First-principles data

## In6P5As [C222, no. 21]
PET-MAD-S 1.6 (machine-learned potential) results
VRH shear modulus G: 28.68 GPa
aggregate Young's modulus Y (VRH): 74.69 GPa
Poisson's ratio ν_H in the Hill approximation: 0.302
empirical-model Hv: 4.330 GPa
longitudinal wave speed c_L in a polycrystal: 4.562 km/s
isotropic aggregate V_S: 2.429 km/s

## molybdenum vanadium nitride MoVN2 [Pmm2, no. 25]
r2SCAN meta-GGA results
theoretical density: 7.774 g/cc
nearest-neighbor distance averaged over all atoms: 2.107 angstrom
a-axis lattice constant: 2.737 angstrom
unit-cell edge length b: 2.812 angstrom
lattice constant c: 4.854 angstrom
⟨d_NN⟩ (Mo site, 6-fold coordination): 2.144 angstrom

## LaNi2Sn2 [I4/mmm]
DFT (PBE) results
out-of-plane (c-axis) ρλ product: 10.05 10⁻¹⁶ Ω m²

## indium gallium nitride InGa2N3 [I-4m2, no. 119], +1% strain applied along the [001] axis
DFT (PBEsol) results
minimum optical phonon frequency ω_min at the Γ point (imaginary modes negative): 120.4 cm⁻¹

## Al4PAs3 [Pmm2, no. 25], ε_biax = +1.5% in the (001) plane
r2SCAN meta-GGA results
reciprocal of the direction-averaged inverse hole effective mass: 0.282 mₑ
energy difference ΔE with respect to the unstrained lattice: 3.778 meV per atom
average in-plane stress (tensile positive): 1.791 GPa

## chromium niobium silicide Cr2Nb4Si5 [Ibam, no. 72]
DFT (PBE) results
formation energy from the elements: -0.5 eV per atom

## PdPt2NiSi4 [Pm], +1.5% shear strain between [001] and [100]
DFT (PBEsol) results
electronic DOS in a window of about ±0.2 eV centered on the Fermi energy: 0.268 states/eV per atom
energy difference ΔE with respect to the unstrained lattice: 1.092 meV per atom
shearing stress: 1.675 GPa

## Zr2SnSiO8 [I-4m2, no. 119]
DFT (PBEsol) results
reciprocal of the direction-averaged inverse hole effective mass: 2.916 mₑ

## scandium bismuth aluminum oxide ScBi2AlO6 [R3, no. 146]
DFT (PBEsol) results
elastic constant C13: 109.8 GPa
elastic constant C33: 164.1 GPa
elastic constant C44: 54.77 GPa
Poisson's ratio ν_H in the Hill approximation: 0.339
longitudinal wave speed c_L in a polycrystal: 5.480 km/s
isotropic aggregate V_S: 2.704 km/s

## rock salt aluminum arsenide [Fm-3m, no. 225]
GFN1-xTB (tight binding) results
bulk modulus: 91 GPa
measured: AlAs (zincblende, F-43m): bulk modulus = 77 GPa

## nickel(II) tungstate [P2/c, no. 13]
DFT (PBEsol) results
remark: doubtful
reciprocal of the direction-averaged inverse hole effective mass: 1.596 mₑ

## scheelite-type zirconium orthosilicate, ε_biax = -1% in the (001) plane
DFT (PBE) results
lattice strain perpendicular to the (001) planes: 0.974 %

## barium tin sulfide BaSnS3 [P6_3/mmc, no. 194]
DFT (PBE) results
remark: without LO-TO splitting
highest-frequency Γ mode without LO–TO splitting: 329 cm⁻¹

## ZrGe3O8 [Cmmm, no. 65]
r2SCAN meta-GGA results
computed minimum direct band gap: 2.657 eV

## hafnium tin oxide Hf2SnO6 [Immm, no. 71]
DFT-LDA results
computed minimum direct band gap: 1.913 eV

## lanthanum bismuth aluminum oxide LaBiAl2O6 [R32, no. 155]
DFT (PBEsol) results
remark: doubtful: it includes the strain energy of another functional's geometry
formation energy from the elements: -2.9 eV per atom

## Mg2SnSiO6 [R3, no. 146]
rigid-ion Morse (force field) results
bulk modulus: 163 GPa

## Pb2HfZrO6 [P4/mmm]
HSE06@PBE results
remark: doubtful: the step to a band edge, which was taken from another method's bands, may not hold here
computed E_gap: 3.5 eV

## magnetite (ferroferric oxide), ε_biax = -2.4% in the (001) plane
DFT (PBE) results
remark: not the ground state
net magnetization: 1.8 μB per atom
measured: unstrained Fe3O4 (Fd-3m): saturation moment per atom = 0.586 μB (approximate)

## SrAgSH [P4/nmm, no. 129], using the SrAgSF cell parameters
BLYP results
computed minimum direct band gap: 1.435 eV

## Mg2Be2TeSe3 [R3m]
DFT (PBEsol) results
formation energy from the elements: -0.7 eV per atom

## scandium aluminum nitride Sc3AlN4 [C2/m, no. 12], under +4.5% shear between [100] and [010]
DFT (PBE) results
remark: doubtful
electron band mass: 0.29 mₑ

## CoPt3GeSi3 [Pm, no. 6], ε_biax = -2% in the (010) plane
SevenNet-0 (machine-learned potential) results
energy difference ΔE with respect to the unstrained lattice: 4.171 meV per atom
average in-plane stress (tensile positive): -2.446 GPa

## B2 CoGa [Pm-3m], +0.8% uniaxial strain along [111]
r2SCAN meta-GGA results
V/N: 12 A^3/atom
measured: unstrained CoGa (Pm-3m): volume = 11.92 Å³/atom (diffraction)

## SnNb2CGe2 [I-4m2, no. 119]
DFT (PBEsol) results
remark: doubtful: it relaxed to a cell whose proportions differ from the given one's by over 8%
V/N: 20 A^3/atom

## intermetallic FeNi4 [C2/m, no. 12], -0.8% strain applied along the [100] axis
EAM (force field) results
V/N: 11 A^3/atom

## vacancy-ordered double perovskite rubidium hexabromostannate, pressure: 2 GPa
DFT (PBEsol) results
remark: doubtful
direction-averaged optical dielectric constant: 4.125
mean long-wavelength refractive index: 2.031

## Cd3SeTe2 [P6_3mc, no. 186]
DFT (PBE) results
energy relative to the P3m1 ordering with 33% unlike pairs: -0.018 meV per atom

## scandium indium nitride ScInN2 [R-3m, no. 166]
RPBE results
remark: doubtful: it includes the strain energy of another functional's geometry
formation energy from the elements: -0.8 eV per atom

## fluorite calcium fluoride, +1% biaxial strain parallel to (001), zero out-of-plane strain
DFT (PBE) results
computed E_gap: 7.0 eV
measured: unstrained CaF2 (Fm-3m): band gap = 12.0 eV

## Al6P4AsSb [Cm, no. 8]
SevenNet-0 (machine-learned potential) results
formation energy from the elements: -0.5 eV per atom

## MgCd3ZnTe5 [Cm]
SevenNet-l3i5 (machine-learned potential) results
formation energy from the elements: -0.6 eV per atom